Simulation summary

Formula & Space group & System & Functional & Remark & Result & measured \\
\hline
AsGeMgSb & P-4 & 2:2 superlattice & HSE06 & - & density 4.397 g/cc; nearest-neighbor distance averaged over all atoms 2.565 angstrom; a-axis length 6.199 angstrom; unit-cell parameter c 11.54 angstrom; mean As–neighbor distance (4 nearest neighbors) 2.557 angstrom; mean Sb–neighbor distance (4 nearest neighbors) 2.706 angstrom & - \\
Lu6Al2CO & P4/mmm & 1 + 1 superlattice & r²SCAN & - & density 9.306 g/cc; nearest-neighbor distance averaged over all atoms 2.509 angstrom; a-axis length 4.659 angstrom; unit-cell parameter c 9.305 angstrom; mean O–neighbor distance (6 nearest neighbors) 2.332 angstrom; mean C–neighbor distance (6 nearest neighbors) 2.325 angstrom & - \\
NbMoS4 & R3m & 1 + 1 superlattice & r2SCAN+D3(BJ) & - & density 4.758 g/cc; nearest-neighbor distance averaged over all atoms 2.435 angstrom; a-axis length 3.253 angstrom; unit-cell parameter c 36.22 angstrom; mean Mo–neighbor distance (6 nearest neighbors) 2.419 angstrom; mean Nb–neighbor distance (6 nearest neighbors) 2.453 angstrom & - \\
Fe2Co2Al3Si & P4/mmm & 4 + 4 superlattice & GGA-PBEsol & - & density 6.346 g/cc; nearest-neighbor distance averaged over all atoms 2.406 angstrom; a-axis length 2.809 angstrom; unit-cell parameter c 22.46 angstrom; mean Fe–neighbor distance (8 nearest neighbors) 2.433 angstrom; mean Co–neighbor distance (8 nearest neighbors) 2.433 angstrom & - \\
iron cobalt silicide FeCoSi & Pnma & - & GGA-PBEsol & - & density 7.251 g/cc; nearest-neighbor distance averaged over all atoms 2.268 angstrom; a-axis length 5.395 angstrom; cell parameter along the b axis 3.612 angstrom; unit-cell parameter c 6.716 angstrom; mean Fe–neighbor distance (15 nearest neighbors) 2.660 angstrom & a = 4.942, b = 3.776, c = 7.172 Å (powder, Guinier X-ray diffraction, on the paper's own axes) \\
intermetallic Cr$_2$Ru$_3$Rh$_3$Zn$_4$ & Pmmm & 1:1 superlattice & GGA-PBEsol & - & density 10.39 g/cc; nearest-neighbor distance averaged over all atoms 2.532 angstrom; a-axis length 2.927 angstrom; cell parameter along the b axis 5.886 angstrom; unit-cell parameter c 9.063 angstrom; mean Rh–neighbor distance (8 nearest neighbors) 2.579 angstrom & - \\
hexagonal divanadium nitride & - & - & r²SCAN & - & density 6.210 g/cc; nearest-neighbor distance averaged over all atoms 1.983 angstrom; a-axis length 4.874 angstrom; unit-cell parameter c 4.520 angstrom; mean V–neighbor distance (3 nearest neighbors) 1.983 angstrom & density 5.99 g/cm³ (hexagonal, theoretical density), a = 4.917, c = 4.568 Å (β) \\
ZrTiO$_4$ (zirconium titanate) & P2$_1$/m & 4:4 superlattice & HSE06 & - & density 4.360 g/cc; nearest-neighbor distance averaged over all atoms 1.975 angstrom; a-axis length 5.019 angstrom; cell parameter along the b axis 3.129 angstrom; unit-cell parameter c 19.70 angstrom; β angle of the conventional unit cell 90.24 degrees & ZrTiO4 (orthorhombic, Pbcn): density 5.15 g/cm³ (theoretical density from unit cell) \\
YScTa2Ir4Sb4 & Pm & 1 + 1 superlattice & r²SCAN & - & density 11.58 g/cc; nearest-neighbor distance averaged over all atoms 2.638 angstrom; a-axis length 6.303 angstrom; cell parameter along the b axis 4.460 angstrom; unit-cell parameter c 8.936 angstrom; β angle of the conventional unit cell 90.25 degrees & - \\
TaPt3 & P-6m2 & - & r²SCAN & - & density 20.03 g/cc; nearest-neighbor distance averaged over all atoms 2.763 angstrom; a-axis length 2.825 angstrom; unit-cell parameter c 9.190 angstrom; mean Pt–neighbor distance (12 nearest neighbors) 2.834 angstrom & - \\
hafnium zirconium boride HfZrB & P2/m & 1:1 superlattice & r²SCAN & - & density 9.373 g/cc; nearest-neighbor distance averaged over all atoms 2.476 angstrom; a-axis length 5.517 angstrom; cell parameter along the b axis 3.180 angstrom; unit-cell parameter c 11.47 angstrom; β angle of the conventional unit cell 99.02 degrees & - \\
CaBrCl (calcium bromide chloride) & P-42$_1$m & 2:2 superlattice & GGA-PBEsol & - & density 2.841 g/cc; nearest-neighbor distance averaged over all atoms 2.752 angstrom; a-axis length 6.541 angstrom; unit-cell parameter c 8.493 angstrom; mean Br–neighbor distance (3 nearest neighbors) 2.852 angstrom; mean Cl–neighbor distance (3 nearest neighbors) 2.749 angstrom & - \\
intermetallic Hf$_2$Ni$_8$AgHg & Pmn2$_1$ & 2:2 superlattice & r²SCAN & - & density 12.08 g/cc; nearest-neighbor distance averaged over all atoms 2.520 angstrom; a-axis length 4.799 angstrom; cell parameter along the b axis 9.593 angstrom; unit-cell parameter c 6.777 angstrom; mean Hg–neighbor distance (16 nearest neighbors) 2.851 angstrom & - \\
Ta6FeRu & C2/m & 2 + 2 superlattice & r²SCAN & - & density 15.77 g/cc; nearest-neighbor distance averaged over all atoms 2.737 angstrom; a-axis length 9.013 angstrom; cell parameter along the b axis 6.434 angstrom; unit-cell parameter c 9.028 angstrom; β angle of the conventional unit cell 90.01 degrees & - \\
neodymium yttrium gallium antimonide NdYGa$_4$Sb$_2$ & P4/mmm & 2:2 superlattice & GGA-PBEsol & doubtful: the cells may be in different spin or electronic states, so their differences needn't come from the stated change & density 7.317 g/cc; nearest-neighbor distance averaged over all atoms 3.096 angstrom; a-axis length 4.456 angstrom; unit-cell parameter c 17.27 angstrom; mean Nd–neighbor distance (12 nearest neighbors) 3.125 angstrom; mean Y–neighbor distance (12 nearest neighbors) 3.112 angstrom & - \\
Ag2ScAlO4 & P2/c & 2 + 2 superlattice & HSE06 & - & density 5.901 g/cc; nearest-neighbor distance averaged over all atoms 1.993 angstrom; a-axis length 6.386 angstrom; cell parameter along the b axis 6.132 angstrom; unit-cell parameter c 5.256 angstrom; β angle of the conventional unit cell 105.9 degrees & - \\
intermetallic Cr$_3$Co & Pm-3n & - & r²SCAN & - & density 8.044 g/cc; nearest-neighbor distance averaged over all atoms 2.296 angstrom; a-axis length 4.460 angstrom; mean Co–neighbor distance (12 nearest neighbors) 2.493 angstrom & - \\
BaBi$_2$Cd$_2$H$_2$Sr & P4mm & 1:1 superlattice & r²SCAN & - & density 7.099 g/cc; nearest-neighbor distance averaged over all atoms 2.817 angstrom; a-axis length 4.664 angstrom; unit-cell parameter c 9.352 angstrom; mean Ba–neighbor distance (4 nearest neighbors) 2.698 angstrom; mean Sr–neighbor distance (4 nearest neighbors) 2.591 angstrom & - \\
intermetallic Co$_2$Cu$_2$NiAg & Cm & 2:2 superlattice & GGA-PBEsol & - & density 9.671 g/cc; nearest-neighbor distance averaged over all atoms 2.444 angstrom; a-axis length 10.75 angstrom; cell parameter along the b axis 3.600 angstrom; unit-cell parameter c 7.300 angstrom; β angle of the conventional unit cell 90.28 degrees & - \\
Ti4CoCuAl4 & P4mm & 2 + 2 superlattice & r²SCAN & - & density 4.764 g/cc; nearest-neighbor distance averaged over all atoms 2.647 angstrom; a-axis length 2.819 angstrom; unit-cell parameter c 37.00 angstrom; mean Co–neighbor distance (12 nearest neighbors) 2.607 angstrom; mean Cu–neighbor distance (12 nearest neighbors) 2.684 angstrom & - \\
Am2O2BrCl & P4mm & 1 + 1 superlattice & GGA-PBEsol & - & density 9.614 g/cc; nearest-neighbor distance averaged over all atoms 2.562 angstrom; a-axis length 3.931 angstrom; unit-cell parameter c 7.082 angstrom; mean Cl–neighbor distance (13 nearest neighbors) 3.221 angstrom; mean Br–neighbor distance (13 nearest neighbors) 3.282 angstrom & - \\
zirconium titanium silicide ZrTiSi & P4/nmm & 1:1 superlattice & r²SCAN & - & density 5.170 g/cc; nearest-neighbor distance averaged over all atoms 2.618 angstrom; a-axis length 3.827 angstrom; unit-cell parameter c 7.334 angstrom; mean Ti–neighbor distance (5 nearest neighbors) 2.722 angstrom; mean Zr–neighbor distance (5 nearest neighbors) 2.734 angstrom & - \\
PdPtIn3Ga & Cmme & 1 + 1 superlattice & r²SCAN & - & density 9.483 g/cc; nearest-neighbor distance averaged over all atoms 2.708 angstrom; a-axis length 8.831 angstrom; cell parameter along the b axis 8.978 angstrom; unit-cell parameter c 6.322 angstrom; mean Pt–neighbor distance (8 nearest neighbors) 2.730 angstrom & - \\
PtCu3 & R-3m & - & r²SCAN & - & density 12.57 g/cc; nearest-neighbor distance averaged over all atoms 2.546 angstrom; a-axis length 2.649 angstrom; unit-cell parameter c 25.15 angstrom; mean Cu–neighbor distance (12 nearest neighbors) 2.608 angstrom & - \\